First-principles data

F2 S1 Sc2 Se1 (space group P2<sub>1</sub>/m, #11), m/n superlattice, m = 2, n = 2 by DFT-HSE06 -> electron band mass 0.44 m0
Fe1 Ga2 Ir4 Zn1 (space group P4/mmm, #123) by DFT-PBEsol -> cell volume per atom 13.5 Å³ per atom
Cr1 Mo1 P2 (space group P-3m1, #164), m/n superlattice, m = 3, n = 3 by DFT-r2SCAN -> cell volume per atom 13.3 Å³ per atom
Ga1 Ir1 Si1 (space group P2/m, #10), m/n superlattice, m = 1, n = 1 by BLYP -> computed E<sub>gap</sub> 0.00 eV
Co1 Mn1 Ni2 (space group P4/mmm, #123) by DFT (LDA) -> density of states N(E) averaged over approximately E<sub>F</sub> ± 0.4 eV 1.471 states/eV per atom, DOS spin polarization near E<sub>F</sub> 27.55 %, max. atomic spin moment m<sub>s</sub> 2.316 Bohr magnetons
Co2 Cu1 Ni2 Pt1 Si6 (space group Pm, #6), m/n superlattice, m = 1, n = 1 by DFT-PBEsol -> density of states N(E) averaged over approximately E<sub>F</sub> ± 0.4 eV 0.462 states/eV per atom
cubic CaSiO<sub>3</sub> perovskite by AFQMC -> cell volume per atom 9.1 Å³ per atom; vs observed: CaSiO3 (P-1): volume 13.26 Å³/atom (diffraction)
Cd5 S1 Se1 Te4 Zn1 (space group P3m1, #156), m/n superlattice, m = 1, n = 1 by DFT-r2SCAN -> theoretical density 5.516 g/cc, average nearest-neighbour interatomic distance 2.669 Å, cell parameter a 4.448 Å, unit cell dimension c 21.94 Å, average distance from S to its 4 nearest neighbors 2.625 Å, average distance from Se to its 4 nearest neighbors 2.638 Å
ordered In<sub>2</sub>Te<sub>0.5</sub>S<sub>0.5</sub> (space group Amm2, #38) by DFT-PBEsol -> computed E<sub>gap</sub> 0.00 eV
As1 P1 S4 Sc6 (space group Pmmm, #47), m/n superlattice, m = 1, n = 1 by DFT (LDA) -> density of states N(E) averaged over approximately E<sub>F</sub> ± 0.4 eV 0.451 states/eV per atom
Ag1 Au1 Cu4 (space group Amm2, #38), m/n superlattice, m = 1, n = 1 by MACE-MPA-0 (machine-learned potential) -> formation enthalpy 0.02 eV atom⁻¹
ordered Zr<sub>0.5</sub>Ti<sub>0.5</sub>Ge<sub>2</sub> (space group F222, #22), m/n superlattice, m = 1, n = 1 by mBEEF -> computed E<sub>gap</sub> 0.00 eV